Computed values

| formula | symmetry | case | experiment | theory | calculated energy band gap [eV] |
|---|---|---|---|---|---|
| PbSe | Cmcm | sheet, 1 layer | bulk PbSe (halite, Fm-3m): band gap 0.26 eV (298 K) | rev-vdW-DF2 | 1.26 |
| cubic diamond (carbon) | - | (110) facet, H-capped slab of thickness 15.1 Å | bulk C (diamond, Fd-3m): band gap 5.5 eV | HSE06@PBE | 2.72 |